In the lab, NiCO3 (R-3c) shows an ordered moment of 1.9 μB (for Ni, at 4.5 K, by neutron diffraction, on a powder). DFT (PBE) gives calcite-type NiCO₃ (magnetic moments reversed on every other (0001) plane) a maximum atom-resolved spin moment of 1.555 μ_B and a total energy relative to the FM-initialised calculation of -33.39 meV per Ni atom.
DFT (PBE) gives zincochromite (ZnCr₂O₄) (under biaxial strain of +2.4% in the (001) plane) (remark: not the ground state) a maximum atom-resolved spin moment of 2.620 μ_B.
PBEsol+U predicts that NaLiMn3O6 (space group C2) has a maximum atom-resolved spin moment of 3.284 μ_B.
HSEsol gives HfWTi₂O₈ (space group No. 65) (uniaxially strained by -3% along [100], zero transverse strain) a maximum atom-resolved spin moment of 0.558 μ_B.
DFT (PBEsol) predicts that an ultrathin sheet of MnPO₃ (remark: not the ground state) has a maximum atom-resolved spin moment of 4.469 μ_B.
DFT (PBE) predicts that an ultrathin sheet of CrAsS₄ (remark: not the ground state) has a maximum atom-resolved spin moment of 3.135 μ_B.
DFT (PBE) predicts that Co₂Ni₂B₃ (space group No. 15) has a maximum atom-resolved spin moment of 0.000 μ_B.
PBE+U predicts that Cu₂NiI₆O₁₈ (space group No. 2) has a maximum atom-resolved spin moment of 1.790 μ_B.
r2SCAN meta-GGA predicts that Eu₃La₃Ga₂O₁₀ (space group No. 42) has a maximum atom-resolved spin moment of 6.622 μ_B.
PBE+U gives Na₂VWO₆ (space group No. 34) a maximum atom-resolved spin moment of 1.020 μ_B.
Experiment gives CrN (phase not stated) an ordered moment of 2.4 μB (for Cr, 77 K). DFT (PBEsol) gives CrN (space group No. 139) a maximum atom-resolved spin moment of 2.132 μ_B.
DFT (PBE) predicts that CdMnTi2O6 (space group R3) has a maximum atom-resolved spin moment of 4.007 μ_B.